Computed values

AgInSb2 (P42/mmc) by DFT (r2SCAN) -> volume 35.3 Å³ per atom
ZnRu2O5 (Pmn21) by DFT (r2SCAN) -> volume 10.8 Å³ per atom
CaHg2O3 (calcium mercury oxide) (C2/m) by DFT (r2SCAN) -> volume 17.3 Å³ per atom
NbPdS3 (niobium palladium sulfide) (Pm) by r²SCAN+rVV10 -> volume 18.8 Å³ per atom
Mn3IrSn intermetallic (P213) by DFT (r2SCAN) -> volume 16.5 Å³ per atom
CrVF8 (P-1) by r²SCAN+U -> volume 13.4 Å³ per atom
Ge3N4 (P21/c) by DFT (r2SCAN) -> volume 10.3 Å³ per atom
Ir (iridium) by DFT (r2SCAN) -> volume 14.2 Å³ per atom; vs measured: volume 14.15 Å³/atom (diffraction)
YNiNbO5 (Imm2) by r²SCAN+U -> volume 14.7 Å³ per atom
Ru3AlSb4 (ruthenium aluminum antimonide) (Pmn21) by r²SCAN+rVV10 -> volume 19.3 Å³ per atom
In2Al3N5 (indium aluminum nitride) (P21) by DFT (r2SCAN) -> volume 12.2 Å³ per atom
Cs4AgAu3 (Im-3m) by DFT (r2SCAN) -> volume 40.0 Å³ per atom